Within HSE06, the potassium tin arsenide K5SnAs3 in P21/c, no. 14 is found to have a calculated Eg^dir of 1.30 eV. GdNbO4 in C2/c was studied in HSE06, where its calculated Eg^dir equals 5.38 eV. Experiment gives it a band gap of 4.93 eV (monoclinic fergusonite, powder, UV-vis diffuse reflectance). the cesium indium arsenide Cs6InAs3 in P21/m, no. 11 was studied in HSE06, where its calculated Eg^dir equals 1.42 eV. Within HSE06, the manganese vanadium oxide Mn2V3O8 in C2/m, no. 12 is found to have a calculated Eg^dir of 2.60 eV, a mass density of 4.56 g/cm^3 and an E_hull (compound itself excluded from the hull) of 26 meV/atom.